Calculated properties

Zn3HgW2O8 in P1, no. 1, +2.4% uniaxial strain along [001], other dimensions held by r2SCAN meta-GGA -> mean nearest-neighbor separation 1.904 Å, shortest Hg–neighbor distance in the first coordination shell 2.374 Å, maximum first-shell bond length around mercury 2.441 Å
In4AlSb5 in I-4m2, no. 119, +2.25% shear strain between [110] and [001] by HISS -> theoretical VBM–CBM gap 1.00 eV
InGaAs2 in Cm, no. 8, +1.5% biaxial strain in the (001) plane by r2SCAN+rVV10 -> E_strained − E_unstrained 3.960 meV atom⁻¹, average of the two in-plane principal stresses (tension taken as positive) 1.643 GPa
AuI in C2/m, no. 12 by rev-vdW-DF2 -> V/N 35.8 Å³/atom [expt.: AuI (P42/ncm): volume 32.48 Å³/atom (diffraction)]
Sr2CN2F2 in P-3m1, no. 164, +1% uniaxial strain along [1-100] by DFT (PBEsol) (remark: without LO-TO splitting) -> ω_max(Γ) 2097 cm⁻¹
Sc2SeTe2 in R-3m, no. 166 by HSE06 hybrid DFT -> theoretical direct band gap 1.752 eV
BeZn4Se3Te2 in Imm2, no. 44, -1.5% uniaxial strain along [010] by DFT (PBEsol) -> E_strained − E_unstrained 1.357 meV atom⁻¹, σ_uniaxial (tensile > 0) -1.250 GPa
BaAl2As2 in R-3m, no. 166 by DFT (PBEsol) -> ΔE_f -0.63 eV per atom